Simulation summary

Co₁₀In₃Ga₂Si [Pm] was studied in PBE, where its volume per atom equals 12.9 Å3/atom.
rubidium-intercalated graphite (RbC₈) (4 GPa) was studied in r2SCAN, where its volume per atom equals 12.5 Å3/atom.
TaRuPtCo [Pmmm] (7.5 GPa) was studied in r2SCAN, where its volume per atom equals 13.6 Å3/atom.
paraelectric LiNbO3 [R-3c] was studied in MACE-MPA-0 (machine-learned potential), where its volume per atom equals 11.2 Å3/atom. Experiment gives it a volume of 10.29 Å³/atom (diffraction).
Hf₂W [Cmmm] (ε_[010] = +1.2%, uniaxial) was studied in PBEsol, where its volume per atom equals 19.0 Å3/atom.
Within rigid-ion Morse (force field), SrSnO3 [Imma] is found to have a volume per atom of 13.4 Å3/atom. As measured, SrSnO3 (Pnma) has a volume of 13.07 Å³/atom (diffraction).
Within PBE, ZrNiSn half-Heusler is found to have a volume per atom of 19.4 Å3/atom. Experimentally, ZrNiSn (F-43m) has a volume of 19.04 Å³/atom (diffraction).
C [Fd-3m] (-1.5% (111) biaxial strain) was studied in non-SCC DFTB (tight binding), where its volume per atom equals 5.5 Å3/atom. Experimentally, unstrained C (Fd-3m) has a volume of 5.67 Å³/atom (diffraction).
Within PBE, CaLa₂ZrO₆ [P2₁/c] is found to have a volume per atom of 14.9 Å3/atom.
Within SevenNet-l3i5 (machine-learned potential), ZnNiB [Pmn2₁] is found to have a volume per atom of 10.9 Å3/atom.
MoSi2-type Au₂Al (ε_[001] = -3%, uniaxial) was studied in r2SCAN, where its volume per atom equals 16.4 Å3/atom.
Within PBE, ZnCdW2O8 [P2] (+0.8% uniaxial strain along [100]) is found to have a volume per atom of 12.4 Å3/atom.
ZrMoN₂ [P-6m2] was studied in PBE, where its volume per atom equals 11.3 Å3/atom.
Within PBEsol, Cu [Fm-3m] is found to have a volume per atom of 11.4 Å3/atom. When Cu (Fm-3m) is measured, the volume is 11.50 Å³/atom (diffraction).
Within r2SCAN, ScAg₃C [Pm-3m] is found to have a volume per atom of 16.4 Å3/atom.
CdS [P6₃mc] was studied in PBEsol, where its volume per atom equals 24.8 Å3/atom. In the lab, CdS (F-43m) shows a volume of 24.81 Å³/atom (diffraction).
NaNbO₃ [R3m] was studied in PBEsol, where its volume per atom equals 12.3 Å3/atom. Experimentally, NaNbO3 (Pbcm) has a volume of 11.88 Å³/atom (diffraction).
Within PBE+D3(BJ), KRbSn₂O₃ [R-3m] is found to have a volume per atom of 22.9 Å3/atom.
Within PBE+U, Zn₂V₃O₈ [P31c] is found to have a volume per atom of 11.2 Å3/atom.
Within PET-OMAD-S (machine-learned potential), rhombohedral Sb [R-3m] (+1% uniaxial strain along [11-20]) is found to have a volume per atom of 29.9 Å3/atom. Measurements on unstrained Sb (R-3m) find a volume of 30.20 Å³/atom (diffraction).
Within PBE, AlN is found to have a volume per atom of 10.6 Å3/atom. In experiments on it, the volume is 10.43 Å³/atom (diffraction).
HfPd2 [I4/mmm] (+2.4% biaxial strain in the (001) plane) was studied in PET-OMAD-S (machine-learned potential), where its volume per atom equals 16.9 Å3/atom.
ZnGeO₃ [C2/m] was studied in PBEsol, where its volume per atom equals 10.5 Å3/atom.
Nb4S3Se5 [P3m1] (+3% biaxial strain in the (0001) plane) was studied in PBE+D3(BJ), where its volume per atom equals 20.6 Å3/atom.
MgZn₅S₄Te₂ [P3m1] (+4.5% (0001) biaxial strain) was studied in PET-OMAD-S (machine-learned potential), where its volume per atom equals 24.0 Å3/atom.
AgSeVO5 [Pbcm] (-0.75% biaxial strain in the (100) plane) was studied in PBEsol, where its volume per atom equals 13.2 Å3/atom.
Within PBE, B20 FeSi is found to have a volume per atom of 11.1 Å3/atom.
Within PBEsol, HfWV₂O₈ [Pmmm] is found to have a volume per atom of 10.9 Å3/atom.
Within PBE+U, MgGdEuP₂ [Cmc2₁] is found to have a volume per atom of 24.2 Å3/atom.
Within PBEsol, In₂AsSb [P-4m2] is found to have a volume per atom of 31.4 Å3/atom.
Within PBEsol, PbTiO₃ [R3m] is found to have a volume per atom of 12.3 Å3/atom. Experiment gives PbTiO3 (P4mm) a volume of 12.62 Å³/atom (298 K, diffraction).
Within AM05, CoCuGeSi [Pmc2₁] (ε_[010] = +1.2%, uniaxial) is found to have a volume per atom of 12.9 Å3/atom.